Calculated properties

crystal & space group & case & functional & remark & result & lab value \\
\hline
MgLa$_2$ & Cmcm, No. 63 & - & HSE06 & - & computed electronic band gap 0.0 eV & - \\
TiTaMg$_2$ & P4/mmm, No. 123 & - & PBEsol & - & frequency of the lowest Γ-point optical mode (negative values denote imaginary frequencies) 103.1 cm⁻¹ & - \\
MgLuAu2Zn2 & No. 164 & lattice fixed to that of MgLaAu2Zn2 & LDA & - & computed electronic band gap 0.0 eV & - \\
YPt3P & P4mm & - & PBEsol & - & bulk modulus K 190 GPa & - \\
Cu3CeBi2 & P-3m1, No. 164 & - & LDA & - & computed electronic band gap 0.0 eV & - \\
Ba$_2$VO$_4$ & I4/mmm, No. 139 & - & HSE03 & without LO-TO splitting & highest phonon wavenumber at q = 0 (without LO–TO splitting) 585 cm⁻¹ & - \\
Ba$_2$Zn$_2$Al & Immm, No. 71 & fixed Sr$_2$Zn$_2$Al cell & PBEsol & - & DOS within ~0.2 eV of E$_F$ 0.749 states/eV per atom & - \\
rock-salt ScAs & Fm-3m & - & PBEsol & - & bulk modulus K 92 GPa & - \\
ordered ZnSn$_{0.5}$Ge$_{0.5}$P$_{0.5}$As$_{1.5}$ & P1, No. 1 & - & PBEsol & - & cell volume per atom 23 Å³ per atom & - \\
MgY3N & Pmmm & - & HSE06 & - & computed electronic band gap 0.0 eV & - \\
fluorite-type LaH$_2$ & Fm$\bar{3}$m, No. 225 & - & SevenNet-l3i5 (machine-learned potential) & - & cell volume per atom 15 Å³ per atom & volume 15.00 Å³/atom (diffraction) \\
YAl$_2$ & P6/mmm, No. 191 & - & PBEsol & - & cell volume per atom 20 Å³ per atom & - \\